| crystal | space group | functional | result | expt. |
|---|---|---|---|---|
| MnP-type PdGe | Pnma | r2SCAN0 | lattice constant a 5.727 Å; lattice constant b 3.547 Å; lattice constant c 6.201 Å | a = 5.8, b = 3.5 Å (powder, X-ray diffraction, on the paper's own axes) |
| tin tetrafluoride | I4/mmm, no. 139 | SCAN | lattice constant a 4.071 Å; lattice constant c 7.784 Å | a = 4.048, c = 7.93 Å (SnF4 type) |